Calculated properties

SiC (P-6m2), +1% uniaxial strain along [11-20]; LDA; volume per atom: 13.2 A^3/atom; vs experiment: unstrained SiC (27-layer polytype, R3m): volume = 10.34 Å³/atom (diffraction)
MgTiCuPt (F-43m, no. 216); r²SCAN+SOC; volume per atom: 15.0 A^3/atom
Sr3CaO4 (Cmmm, no. 65); r²SCAN+D3(BJ)-ATM; volume per atom: 16.2 A^3/atom
MgZnSi2As4 (Pc); r2SCAN; volume per atom: 22.5 A^3/atom
Ti6Ga2C (P4/mmm, no. 123), uniaxial [001] strain of +1%; r2SCAN; volume per atom: 15.2 A^3/atom
Ti2ZnSb3 (P-4m2, no. 115); PET-OMAD-S (machine-learned potential); volume per atom: 19.5 A^3/atom
Mg6TiO8 (Fm-3m, no. 225); r2SCAN; volume per atom: 10.0 A^3/atom
Cd6S3SeTe2 (P3m1, no. 156); HSE06; volume per atom: 29.1 A^3/atom
Sn2Ge2PAs3 (C2, no. 5); PET-OMAD-S (machine-learned potential); volume per atom: 24.4 A^3/atom
BaS3 (Aea2, no. 41), uniaxial [010] strain of -2.4%; PBEsol; volume per atom: 27.1 A^3/atom; vs experiment: unstrained BaS3 (P21212): volume = 24.16 Å³/atom (diffraction)
Pd10CdIn (C2/m); OFR2; volume per atom: 15.3 A^3/atom
β-cristobalite SiO2 (I-42d, no. 122), uniaxial [100] strain of +2%; HSE06; volume per atom: 15.9 A^3/atom; vs experiment: unstrained SiO2 (P3221): volume = 13.03 Å³/atom (diffraction)
ScGaAl2N4 (P-42m); SCAN+rVV10; volume per atom: 11.6 A^3/atom
Sc4Al2CN (P-3m1, no. 164); r2SCAN; volume per atom: 16.8 A^3/atom
Sr2Al3Ga5S14 (P1, no. 1); HSE06; volume per atom: 24.6 A^3/atom
HfTiIr2 (Imma, no. 74); PBEsol; volume per atom: 15.8 A^3/atom
RbBe2BO3F2 (R32); LDA+SOC; volume per atom: 11.7 A^3/atom; vs experiment: volume = 12.53 Å³/atom (293 K, diffraction)
HfCu5Al (P4/mmm, no. 123); PBEsol; volume per atom: 14.2 A^3/atom
YPt3P (P4mm), -2% biaxial strain in the (001) plane; PET-MAD-S 1.6 (machine-learned potential); volume per atom: 17.1 A^3/atom
Tl2SBr2Cl4 (I4/mmm, no. 139); r2SCAN; volume per atom: 27.6 A^3/atom
Y2Sc6C (Fm-3m, no. 225); PBEsol; volume per atom: 23.1 A^3/atom
MoW3 (Immm, no. 71); HSEsol; volume per atom: 15.5 A^3/atom
BeCdGeS3O (P1, no. 1), (010) biaxial strain, ε = +2%; PBEsol; volume per atom: 18.8 A^3/atom
Ca2MgAsSb (Cmc21, no. 36); r2SCAN; volume per atom: 28.0 A^3/atom